Calculated properties

PBE run on Sc2CaCO2 (space group I4/mmm), V_O⁰, 30-atom cell, μi = μi(pure element) finished: E_f = 6.15 eV
PBEsol run on ordered Mg0.2Zn0.8O (space group R3m), V_Zn⁰ (site 4 of 4), 30-atom supercell finished: mean outward relaxation of the nearest neighbours around the defect = 0.222 angstrom, largest host-atom relaxation distance = 0.247 angstrom
PBEsol run on Nb3VO8 (space group Immm) finished: magnetization M = 0.24 μB/atom
AM05 run on CoFe (space group P21/m), (010) surface, 5.9 Å film finished: average DOS within approximately ±0.2 eV of the Fermi level = 0.980 states/eV per atom, spin polarization near the Fermi level = -66.70 %, maximum site-projected spin moment = 2.780 Bohr magnetons
HSE06@PBE run on AlGaInP3 (space group C222_1), (110) slab, 15.9 Å thick finished: computed band-gap energy = 1.40 eV
PBEsol run on ordered Cd0.5Zn0.5S (space group R3m) finished: computed direct band gap = 1.248 eV
LAK run on rutile MgF2 (space group P4_2/mnm) finished: computed band-gap energy = 7.99 eV [measured: band gap 12.4 eV (reflectance)]
PBE run on Ti4C3N (space group R-3m), (11-20) surface, 7.6 Å film finished: E_vac − EF = 3.87 eV
LDA run on FeMg2SrH8 (space group P-3m1), Li_i⁰, 36-atom supercell (remark: doubtful) finished: net spin magnetisation per cell = 0.001 Bohr magnetons, maximum site-projected spin moment = 0.000 Bohr magnetons
PBE run on NiPtSi2 (space group P4mm) finished: average DOS within approximately ±0.4 eV of the Fermi level = 0.248 states/eV per atom
PBE run on 3R-WS2, two-dimensional (2D) nanosheet, 2-layer (remark: doubtful) finished: CBM depth below vacuum = 3.83 eV
HSE06@PBE run on ordered Hf0.5Zr0.5O2 (space group Pc), (010) slab, 10.1 Å thick finished: computed band-gap energy = 5.24 eV
r²SCAN run on Sn2Si4C5Ge (space group Cm) finished: lattice constant a = 17.75 angstrom, lattice parameter b = 3.245 angstrom, unit cell dimension c = 5.968 angstrom, cell angle beta (conventional cell) = 109.3 degrees
PBE+rVV10L run on reidite (ZrSiO4) (space group I4_1/a), (001) slab, 10.6 Å thick finished: CBM depth below vacuum = 3.44 eV
r²SCAN run on ordered In0.6Ga0.2Al0.2As (space group Cm), V_As⁰ (next to 1 Al and 3 In), 30-atom supercell (remark: doubtful) finished: net spin magnetisation per cell = 0.111 Bohr magnetons, maximum site-projected spin moment = 0.017 Bohr magnetons
PBEsol run on ZrMg2O4 (space group I-42d) finished: average electron effective mass = 0.44 m_e